Computed values

potassium dichloroiodate in P6<sub>3</sub>/mmc was studied in PBEsol, where its calculated direct band gap equals 2.035 eV. ordered Si<sub>0.5</sub>Sn<sub>0.5</sub> in Pmm2 was studied in SOGGA, where its calculated direct band gap equals 0.336 eV. K4H4TeSSe2 in No. 8 was studied in PBEsol, where its calculated direct band gap equals 2.647 eV. Within DD-r2SCANH, cinnabar-type mercury selenide (-1.5% isotropic strain within the (11-20) plane) is found to have a calculated direct band gap of 1.543 eV. In the lab, unstrained HgSe (F-43m) shows a band gap of 0.0 eV (zero-gap material). ordered Mg<sub>0.5</sub>Hg<sub>0.5</sub>Se<sub>0.75</sub>Te<sub>0.25</sub> in P3m1 was studied in HSE06, where its calculated direct band gap equals 0.836 eV and its m<sub>h</sub>* (harmonic average over directions) equals 0.229 m₀. CsScCdF6 in P312 was studied in HSE06, where its calculated direct band gap equals 7.303 eV. the copper thorium antimonide Cu<sub>2</sub>ThSb<sub>2</sub> in P-3m1 (in the unit cell of Na<sub>2</sub>ThSb<sub>2</sub>) was studied in HISS+SOC, where its calculated direct band gap equals 1.069 eV. β-gallium(II) sulfide (uniaxial ε_[0001] = +2.25%, ε<sub>⊥</sub> = 0) was studied in r2SCAN+D4, where its calculated direct band gap equals 2.345 eV. Experimentally, unstrained GaS (P63/mmc) has a smallest direct gap of 3.05 eV. Al2CS in I-42d was studied in HSE06, where its calculated direct band gap equals 2.535 eV. MgZnS2 in I-42d (at 2 GPa) was studied in DD-r2SCANH, where its calculated direct band gap equals 4.932 eV. Within r2SCAN, the potassium calcium bismuth iodide KCaBiI<sub>6</sub> in P312 (+0.8% isotropic strain within the (0001) plane) is found to have a calculated direct band gap of 3.229 eV. PbNb2O6 in C2/m (+3% biaxial strain in the (001) plane) was studied in r2SCAN, where its calculated direct band gap equals 3.073 eV. Within HSE06, ordered Al<sub>0.5</sub>Ga<sub>0.5</sub>N in R3m (+0.8% isotropic strain within the (0001) plane) is found to have a calculated direct band gap of 3.841 eV. Within Hartree-Fock, ordered Hg<sub>0.25</sub>Zn<sub>0.75</sub>S<sub>0.25</sub>Te<sub>0.75</sub> in R3m is found to have a calculated direct band gap of 6.263 eV. Within HSE06, Si<sub>6</sub>GeC<sub>5</sub> in P31m (+1.5% [1-100]/[0001] shear strain) is found to have a calculated direct band gap of 2.238 eV, an elastic strain energy of 1.045 meV/atom and a shearing stress (τ) of 1.908 GPa. HfTi<sub>2</sub>SiC<sub>4</sub> in P3m1 was studied in r2SCAN, where its calculated direct band gap equals 1.177 eV. Within HSE06, half-Heusler TaFeSb (+2.4% isotropic strain within the (111) plane) is found to have a calculated direct band gap of 2.366 eV. Within LDA, AuInTe2 in P1 (+1.6% biaxial strain in the (001) plane) is found to have a calculated direct band gap of 0.468 eV. Within HSE06, SrAuF5 in P-1 is found to have a calculated direct band gap of 4.421 eV, a shear modulus (VRH average) of 10.52 GPa, a Hill-averaged Young's modulus of 26.15 GPa, a Poisson's ratio (Voigt–Reuss–Hill average) of 0.243, an aggregate compressional wave velocity V<sub>P</sub> of 2.542 km/s and an isotropic aggregate V<sub>S</sub> of 1.481 km/s. YPb<sub>2</sub>SbO<sub>6</sub> in C2/m (+4.5% [001]/[010] shear strain) was studied in HSE06, where its calculated direct band gap equals 3.520 eV, its elastic strain energy equals 6.145 meV/atom and its shearing stress (τ) equals 3.073 GPa. ilmenite lithium niobate was studied in DD-r2SCANH, where its calculated direct band gap equals 6.510 eV. As measured, LiNbO3 (R3c) has a smallest direct gap of 4.3 eV (single crystal, 298 K, direct transition). tellurium trioxide in Pnma was studied in HSE06, where its calculated direct band gap equals 2.932 eV. Na2La4Ta2S11O in P1 (at 4.5 GPa) was studied in HSE06, where its calculated direct band gap equals 2.290 eV. ordered MgSiP<sub>1.5</sub>As<sub>0.5</sub> in C2 was studied in QSGW, where its calculated direct band gap equals 2.171 eV.